formula  symmetry  system  experiment  method  remark  result
SnVS$_3$Se  P2$_1$/m, No. 11  ε_[001] = -1.5%, uniaxial  -  PBE+D3(BJ)  -  longest Sn–neighbour distance in the first coordination sphere 2.713 Å; mean strain normal to the load axis 0.256 %
Ti$_3$WSi$_8$ (titanium tungsten silicide)  Amm2, No. 38  ε_[100] = -1%, uniaxial  -  GGA-PBE  -  calculated band gap E$_g$ 0.00 eV
ordered Si$_{0.5}$Sn$_{0.5}$  Cm, No. 8  -  -  MACE-MPA-0 (machine-learned potential)  -  V/N 27.2 Å^3/atom
MgZrO$_3$ (magnesium zirconium oxide)  P4mm, No. 99  -  -  PBE+D3(BJ)  -  V/N 14.2 Å^3/atom
TaVS$_5$ (tantalum vanadium sulfide)  I4mm, No. 107  -  -  WC  -  density of electronic states g(E) within roughly 0.2 eV on either side of the Fermi level 0.579 states/eV per atom
PbFe$_2$O$_4$ (lead iron oxide)  Cc, No. 9  shear strain of +1.5% between the [010] and [001] directions  -  LDA  -  calculated band gap E$_g$ 1.57 eV
ordered Sn$_{0.125}$Ge$_{0.125}$Si$_{0.75}$  R3m, No. 160  -  -  AM05  without LO-TO splitting  highest phonon wavenumber at q = 0 (without LO–TO splitting) 481 cm-1
GaBP2  P-4m2  -  -  GW (G0W0 from PBE)  -  calculated band gap E$_g$ 1.05 eV
WSeS  -  two-dimensional structure  -  GGA-PBE  doubtful  electron affinity χ 3.56 eV
ordered Hf$_{0.5}$Zr$_{0.5}$O$_2$  P-4m2, No. 115  -  -  r²SCAN  -  electron band mass 0.85 m0
rhombohedral AgBiSe2  R-3m  -  volume 24.77 Å³/atom (diffraction)  GGA-PBE  -  V/N 25.2 Å^3/atom
rhombohedral Sb  -  -  bulk modulus 38.3 GPa (298 K, isothermal)  GGA-PBE  -  bulk modulus B$_0$ 34 GPa
Co-Pt-Pd compound CoPtPd  P3m1, No. 156  -  -  PET-OMat-S (machine-learned potential)  -  lowest zone-center optical phonon frequency (negative if imaginary) 73.60 cm-1
SrHfP$_2$ (strontium hafnium phosphide)  R-3m, No. 166  -  -  SevenNet-l3i5 (machine-learned potential)  -  bulk modulus B$_0$ 82 GPa
YSc$_2$InN$_4$ (yttrium scandium indium nitride)  I-4m2, No. 119  (001)-plane biaxial strain: +0.75%  -  HSEsol  -  calculated lowest direct band-gap energy E$_{dir}$ 1.782 eV
HfTiGe2Si2  F222  -  -  LDA  doubtful: it includes the strain energy of another functional's geometry  ΔE$_f$ -0.56 eV/atom
YAgTe$_2$ (yttrium silver telluride)  P-42$_1$m, No. 113  -  -  MACE-MPA-0 (machine-learned potential)  -  V/N 29.9 Å^3/atom
La$_3$LuO$_6$ (lanthanum lutetium oxide)  P3m1, No. 156  -  -  HSE06@PBE  -  calculated band gap E$_g$ 5.89 eV
LiAl3  I4/mmm  -  -  GGA-PBE  -  volumetric mass density 2.227 g/cm3; avg. NN distance r$_{NN}$ 2.851 Å; unit cell dimension a 4.032 Å; lattice constant c 8.063 Å; Li-site bond length averaged over the 12 nearest neighbours 2.851 Å
CaPbTi$_2$O$_6$ (calcium lead titanium oxide)  P4mm, No. 99  ε_[110] = +1.2%, uniaxial  -  LDA  -  elastic strain energy 1.282 meV per atom; axial stress under uniaxial loading (tensile positive) 2.996 GPa
Co-Pt-Al compound CoPt$_3$Al$_6$  P3m1, No. 156  -  -  LDA  doubtful: it includes the strain energy of another functional's geometry  ΔE$_f$ -0.87 eV/atom
ordered MgTe$_{0.25}$Se$_{0.75}$  P-43m, No. 215  -  -  rSCAN  -  calculated band gap E$_g$ 2.67 eV
ordered In$_{0.8}$Ga$_{0.2}$P  I-4m2, No. 119  -  -  GGA-PBE  -  volumetric mass density 4.492 g/cm3; avg. NN distance r$_{NN}$ 2.529 Å; unit cell dimension a 4.147 Å; lattice constant c 29.41 Å; P-site bond length averaged over the 4 nearest neighbours 2.543 Å
rock-salt CaTe  -  -  a = 6.34 Å (rock-salt, 298 K), density 4.33 g/cm³ (B1)  GGA-PBEsol  -  unit cell dimension a 6.300 Å; volumetric mass density 4.455 g/cm3; avg. NN distance r$_{NN}$ 3.150 Å; minimum first-shell distance around Ca 3.150 Å; longest Ca–neighbour distance in the first coordination sphere 3.150 Å